Hg4SiGe3Te4 in P3m1, -2.25% biaxial strain in the (0001) plane | PET-OMat-S (machine-learned potential) | mean atomic volume: 29 Å³/atom
ScGaAlN3 in P3m1, No. 156, -1.5% biaxial strain in the (0001) plane | DFT-r2SCAN | mean atomic volume: 9 Å³/atom
VSn in P213 | DFT-r2SCAN | mean atomic volume: 18 Å³/atom
potassium metaphosphate (KPO3) in R3m, No. 160 | DFT (LDA) | mean atomic volume: 15 Å³/atom; vs observed: KPO3 (Pnma): volume 17.11 Å³/atom (diffraction)